First-principles data

Formula	Space group	measured	Functional	Theoretical E_gap [eV]
Sr2YTaO6	I4/m	Sr2YTaO6 (P21/c): optical gap 4.7 eV (at room temperature, from the onset of optical absorption)	HSE06	5.46
orthorhombic KVBr2F	Pnma	-	r2SCAN	2.17
rhombohedral NaCuCd3S4	R3m	-	r²SCANh	0.87
KBH4	Pm-3n	-	DD-r²SCANH	9.85
orthorhombic CsFe2Sb2	Cmcm	-	r2SCAN	0.00
FeOBr	Pca21	-	r²SCAN+U+rVV10	1.78
rhombohedral Mg2H(BH4)3	R32	-	an optimally tuned hybrid	9.84
cubic KTlCl2	Fd-3m	-	HSE06	4.80